Computed values

HSE06@PBE run on AlGa2Li3O6 (No. 12), (010) surface plane, 8.6 Å film finished: VBM depth below vacuum = 7.1 eV
HSE06@PBE run on Al2O3, (100) film, about 12 Å thick, with Ga for the outermost Al finished: calculated E_g (direct) = 5.401 eV
r2SCAN run on ThCr2Si2-type Rh2BaAs2 finished: unit cell dimension a = 4.054 Å, unit cell dimension c = 13.03 Å; vs measured: a = 4.053, c = 12.77 Å (tetragonal ThCr2Si2 type, single crystal X-ray diffraction)
PBEsol run on Sc2YLaO6 (No. 121) finished: unit cell dimension a = 5.591 Å, unit cell dimension c = 8.009 Å, theoretical density = 5.487 g/cm³, average nearest-neighbor distance = 2.115 Å, average distance d_avg from Sc to the 6 nearest atoms = 2.054 Å